When MnBi (P63/mmc) is measured, the volume is 24.50 Å³/atom (diffraction).
Task: estimate the MACE-MPA-0 (machine-learned potential) result for hexagonal MnBi (#194).
Answer: volume 22.6 Å³/atom